## tetra-auricupride (CuAu), +2% uniaxial strain along [100], other dimensions held
HSE06 results
remark: without LO-TO splitting
highest zone-center phonon frequency: 174 cm⁻¹

## Cu₃Se₂ [R32]
WC results
volume: 16.7 Å³ per atom
experimental value: Cu3Se2 (P-421m): volume = 17.54 Å³/atom (diffraction)

## Ta10ZrV [C2/m]
HSE06 results
formation energy: 0.09 eV per atom

## antiperovskite Sc3InN [Pm-3m], -1% uniaxial strain along [111]
LDA results
density of states within about 0.2 eV of the Fermi level: 0.438 states/eV per atom
energy relative to the unstrained cell: 1.199 meV/atom
uniaxial stress, positive in tension: -2.215 GPa

## NbKO₃ [Amm2], +1.12% shear strain between [001] and [100]
evGW0@r2SCAN results
theoretical band gap: 3.78 eV

## BiSnAg [F4̄3m]
r2SCAN results
remark: without LO-TO splitting
highest zone-center phonon frequency: 102 cm⁻¹

## Al₂GeS [I4̄2d], -1.5% biaxial strain in the (110) plane, other dimensions held
PBE0+SOC results
lowest optical phonon at the zone centre (negative if imaginary): 96.54 cm⁻¹

## ZrSe2 [R3m]
HSE06+D3(BJ) results
theoretical smallest direct gap: 1.577 eV
experimental value: ZrSe2 (P-3m1): smallest direct gap = 1.61 eV

## PdNbGe [P6̄2m]
r2SCAN results
theoretical band gap: 0.00 eV

## BN [P6̄m2]
rVV10 results
remark: without LO-TO splitting
highest zone-center phonon frequency: 1329 cm⁻¹
experimental value: BN (hexagonal, AA' stacking, P63/mmc): highest zone-centre phonon = 1367 cm⁻¹ (infrared spectroscopy)

## Cu2AlGaTe4 [I-4]
HSE06 results
theoretical band gap: 1.57 eV
experimental value: Cu2AlGaTe4 (alloy, I-42d): band gap = 1.42 eV (nanostructure)

## Bi4O4TeS [Cmmm]
LAK results
hole mass (harmonic mean over directions): 0.529 m_e